Crystal; Symmetry; System; Functional; Remark; Highest Γ-point phonon frequency [cm^-1]; experimental value
Y2GaInN4; Cm; -; PET-OMAD-S+D3(BJ) (machine-learned potential); without LO-TO splitting; 609; -
CdZnSiO4; No. 51; -; MACE-MPA-0+D3(BJ) (machine-learned potential); without LO-TO splitting; 875; -
HgCd3S2Se2; No. 156; -; r2SCAN meta-GGA; without LO-TO splitting; 285; -
Zr3Si3N8; No. 174; -; PET-OMat-S+D3(BJ) (machine-learned potential); without LO-TO splitting; 943; -
NiAl2; No. 164; +1% biaxial strain in the (0001) plane; DFT (PBEsol); without LO-TO splitting; 357; -
Ba2SnPbO6; No. 225; -; PET-MAD-S 1.6+D3(BJ) (machine-learned potential); without LO-TO splitting; 731; -
Co6ZnGeC2; P4/mmm; -; DFT-LDA; without LO-TO splitting; 821; -
hcp Co; P63/mmc; +2.4% biaxial strain in the (0001) plane, other dimensions held; DFT (PBEsol); without LO-TO splitting; 244; -
GaAlO3; No. 148; +0.8% biaxial strain in the (0001) plane; PET-MAD-S 1.6+D3(BJ) (machine-learned potential); without LO-TO splitting; 715; -
FeCoPt; Imm2; -; SevenNet-l3i5 (machine-learned potential); "doubtful: it relaxed to a cell whose proportions differ from the given one's by over 8%; without LO-TO splitting"; 243; -
marcasite-type iron diselenide; No. 58; -; DFT (PBE); without LO-TO splitting; 309; -
CaLa2ZrO6; No. 14; -; SevenNet-0+D3(BJ) (machine-learned potential); without LO-TO splitting; 654; -
CoNiB2; No. 31; -; PET-OMat-S (machine-learned potential); without LO-TO splitting; 723; -
TiMoN2; P63/mmc; at 8 GPa; SevenNet-l3i5 (machine-learned potential); without LO-TO splitting; 605; -
ordered Sn0.5Si0.5O2; No. 65; -; rigid-ion Morse (force field); without LO-TO splitting; 939; -
2H-zinc sulphide; -; started as wurtzite; DFT (PBEsol); without LO-TO splitting; 337; ZnS (F-43m): highest zone-centre phonon 277 cm⁻¹ (Raman scattering at room temperature)
3C-germanium carbide; -; +1.2% uniaxial strain along [111]; PET-OMAD-S (machine-learned potential); without LO-TO splitting; 654; -
KMgAs; No. 129; +3% biaxial strain in the (100) plane, other dimensions held; PW91; without LO-TO splitting; 278; -
LiMg7; P-6m2; -0.5% biaxial strain in the (0001) plane; CHGNet 0.3.0 (machine-learned potential); without LO-TO splitting; 205; -
BaCaRuO4; I4mm; -; MACE-MPA-0 (machine-learned potential); without LO-TO splitting; 578; -
ordered InAs0.6Sb0.4; No. 5; -; PET-OMAD-S+D3(BJ) (machine-learned potential); without LO-TO splitting; 226; -
CaZnO2; No. 187; -; DFT (PBEsol); without LO-TO splitting; 526; -
PbSnSeTe; R3m; -3.6% biaxial strain in the (0001) plane; DFT-LDA; without LO-TO splitting; 142; -
InGaPAs; No. 160; +0.5% biaxial strain in the (0001) plane; DFT (PBE); without LO-TO splitting; 323; -
osmium; No. 194; +3% biaxial strain in the (11-20) plane, other dimensions held; SevenNet-l3i5 (machine-learned potential); without LO-TO splitting; 153; -
YAgOS; I-4m2; at 6 GPa; PET-MAD-S 1.6 (machine-learned potential); without LO-TO splitting; 435; -
Hf2Au; No. 139; -0.75% biaxial strain in the (001) plane; DFT (PBEsol); without LO-TO splitting; 167; -
SnO2; P42/nmc; -; DFT (PBEsol); without LO-TO splitting; 703; SnO2 (rutile, P42/mnm): highest zone-centre phonon 776 cm⁻¹ (single crystal, B2g, Raman)
ordered Ge0.75Si0.25; No. 115; +1.5% shear strain between [100] and [001]; PET-OMat-S (machine-learned potential); without LO-TO splitting; 384; -
La2ScAlO6; No. 123; at 5 GPa; r2SCAN meta-GGA; without LO-TO splitting; 789; -
CdHg4ZnS6; No. 8; -; Stillinger-Weber (force field); without LO-TO splitting; 411; -
chalcopyrite silver aluminium selenide; -; -3% biaxial strain in the (100) plane; DFT (PBE); without LO-TO splitting; 355; -